Formula  Space group  Case  measured  Functional  Volume [Å³/atom]
Ti2RuSi2  Immm  -0.8% biaxial strain in the (001) plane  -  DFT-PBEsol  14.3
2H-SiC  P63mc, No. 186  -  volume = 10.34 Å³/atom (diffraction)  DFT-PBEsol  10.3
Hf2ZrGa3  Cmmm, No. 65  +2.25% (001) biaxial strain  -  optB88-vdW  18.9
chalcopyrite ZnSnAs2  I-42d, No. 122  -  volume = 25.04 Å³/atom (diffraction)  DFT-HSE06  25.5